trigonal Co$_{2}$AlSn$_{2}$ in P$\bar{3}$m1
functional: hybrid DFT (HSE06)
lowest zone-centre optic mode frequency (negative when imaginary): 132.6 cm⁻¹

cubic TiFe$_{2}$Si in Fm$\bar{3}$m, with the lattice vectors of TiFe$_{2}$Ge
functional: AM05
maximum spin magnetic moment on a single atom: 0.000 μB

tetragonal CaGeTe$_{2}$ in P4/mmm
functional: DFT (PBEsol)
conduction-band effective mass: 0.09 m0

rhombohedral AlLuO$_{3}$ in R$\bar{3}$c
functional: DFT (r2SCAN)
ΔH$_{f}$: -3.39 eV per atom

monoclinic RbLiCuAs in P2$_{1}$/m, +3% (001) biaxial strain
functional: evGW0@PBEsol
calculated lowest direct bandgap: 1.414 eV

tetragonal Na$_{2}$ZnSiSe$_{4}$ in I$\bar{4}$2m, with the lattice vectors of Na$_{2}$CdSiSe$_{4}$
functional: vdW-DF-C09
calculated bandgap energy: 0.87 eV

tetragonal Ti$_{6}$CoAu in I4/mmm
functional: SevenNet-l3i5 (machine-learned potential)
remark: doubtful: it relaxed to a cell whose proportions differ from the given one's by over 8%
shear modulus (VRH average): 23.97 GPa
Young's modulus E in the Hill approximation: 67.54 GPa
second-order elastic constant C$_{11}$: 181.7 GPa
second-order elastic constant C$_{12}$: 90.07 GPa
second-order elastic constant C$_{13}$: 111.9 GPa
second-order elastic constant C$_{33}$: 131.6 GPa

6R-TaSe$_{2}$ in R3m, biaxially strained by +1% in the (0001) plane, cell otherwise fixed
functional: rVV10
density of states N(E) averaged over approximately E$_{F}$ ± 0.2 eV: 0.682 states/eV per atom
ΔE vs. the undeformed cell: 2.457 meV/atom
average in-plane stress (σ$_{xx}$ + σ$_{yy}$)/2 (tensile > 0): 1.711 GPa

rhombohedral MoSbF$_{6}$ in R$\bar{3}$
functional: WC
calculated bandgap energy: 1.53 eV

triclinic C$_{12}$H$_{12}$N$_{2}$Te$_{2}$ in P$\bar{1}$, at a pressure of 3 GPa
functional: HSE06+D3
calculated lowest direct bandgap: 1.999 eV

θ-Al2O3 in C2/m, +3.6% uniaxial strain along [100]
functional: hybrid DFT (HSE06)
atomic volume: 9.5 Å³/atom
lab value: unstrained Al2O3 (C2/m): volume = 9.37 Å³/atom (diffraction)

Fe2B in I4/mcm, at 1.5 GPa
functional: DFT (PBEsol)
volumetric change: -0.619 %

monoclinic WCo$_{2}$ in C2/m
functional: hybrid DFT (HSE06)
ΔH$_{f}$: 0.61 eV per atom

rhombohedral Ti$_{4}$SiC$_{2}$N$_{3}$ in R3m
functional: DFT (r2SCAN)
ρ: 5.004 g cm⁻³
mean distance to the closest neighbouring atom: 2.049 angstrom
a: 2.955 angstrom
lattice constant c: 37.61 angstrom
average of the 6 shortest interatomic distances from the Si site: 1.979 angstrom

hexagonal EuPt in P6$_{3}$/mmc
functional: HISS
polycrystalline shear wave velocity: 1.581 km s⁻¹
θ$_{D}$^el: 176.0 K

MnFe2Si in Fm-3m, +1.5% biaxial strain in the (001) plane
functional: DFT (LDA)
density of states N(E) averaged over approximately E$_{F}$ ± 0.2 eV: 0.910 states/eV per atom
average Fermi velocity: 1.429 10⁵ m/s
spin polarisation near the Fermi level: 93.97 %
maximum spin magnetic moment on a single atom: 2.292 μB
ΔE vs. the undeformed cell: 1.312 meV/atom
average in-plane stress (σ$_{xx}$ + σ$_{yy}$)/2 (tensile > 0): 2.698 GPa